We ran GW (G0W0@PBE) on cubic barium stannate (Pm-3m, #221) (+1% uniaxial strain along [001]) and found that its computed E_g^dir is 2.386 eV. As measured, unstrained BaSnO3 (cubic perovskite, Pm-3m) has a smallest direct gap of 3.57 eV (single crystal, 300 K, STEM-EELS).
When Mg4ZnCdO6 (Pm) (+0.5% biaxial strain in the (001) plane) is calculated with PBE+D3(BJ), the computed E_g^dir is 2.474 eV.